Computed values

Compound  Space group  System  measured  Theory  Remark  Result
TiSi5C6  P3m1, no. 156  -  -  hybrid DFT (HSE06)  -  calculated lowest direct band-gap energy E_dir 1.982 eV
Ba3B2Sn3O12  P-62m, no. 189  -  -  hybrid DFT (HSE06)  -  calculated lowest direct band-gap energy E_dir 4.413 eV
YPd  Cmcm, no. 63  uniaxial [010] strain of +2.4%, laterally clamped  -  MEAM (force field)  without LO-TO splitting  highest-frequency Γ mode without LO–TO splitting 193 cm^-1
YZrGe  P4/nmm  -  -  vdW-DF-cx  -  average volume per atom 22.5 Å³ per atom
Pd2FeAu  P4/mmm, no. 123  -  -  PET-OMat-S (machine-learned potential)  -  bulk modulus B 141 GPa
NiCu2  I4/mmm, no. 139  -  -  AM05  -  frequency of the lowest Γ-point optical mode (negative values denote imaginary frequencies) 168.5 cm^-1
TiSiC2  P3m1, no. 156  -  -  DFT (r2SCAN)  -  hole effective mass (harmonic mean over directions) 0.394 m_0
Ba2ScTaO6  C2/m  -  Ba2ScTaO6 (Fm-3m): band gap = 4.66 eV (powder, diffuse reflectance)  M05  -  calculated band gap 5.68 eV
Mg4IrPdIn2  P-6m2, no. 187  -  -  DFT-PBEsol  -  average DOS within approximately ±0.2 eV of the Fermi level 0.499 states/eV per atom; Hill shear modulus 29.10 GPa; polycrystalline Young's modulus (Hill) 78.28 GPa; elastic stiffness c11 149.4 GPa; elastic stiffness c12 98.18 GPa; elastic stiffness c13 39.75 GPa
TaPtGe  P2_1/m, no. 11  -  -  vdW-DF-cx  -  average DOS within approximately ±0.2 eV of the Fermi level 0.397 states/eV per atom
CaCu2SiS4  I-42m, no. 121  uniaxial strain ∥ [100]: +0.8%  -  DFT (LDA)  without LO-TO splitting  highest-frequency Γ mode without LO–TO splitting 524 cm^-1
Sc5Al2N7  R-3m  +1.5% biaxial strain in the (0001) plane, other dimensions held  -  PET-OMAD-S (machine-learned potential)  -  E_strained − E_unstrained 7.712 meV atom⁻¹; average in-plane normal stress (+ tensile, − compressive) 7.606 GPa
Tl2Pb2S3  C2/m, no. 12  -  -  DFT (r2SCAN)  -  lattice parameter a 14.04 angstrom; lattice constant b 4.181 angstrom; c-axis length 6.948 angstrom; ρ 7.519 g cm⁻³; mean nearest-neighbor separation 2.786 angstrom; ∠(a, c) of the conventional cell 95.27 °
HfMoSi2C4  P3m1, no. 156  -  -  SOGGA11  doubtful: the average over energy may be far from the value at the Fermi level itself, and can even change the other way  average DOS within approximately ±0.2 eV of the Fermi level 0.331 states/eV per atom
BiSeI  P63mc  -  -  vdW-DF-cx  -  bulk modulus B 25 GPa
Ca2TeF2  I4/mmm  -  -  DFT-PBEsol  -  bulk modulus B 59 GPa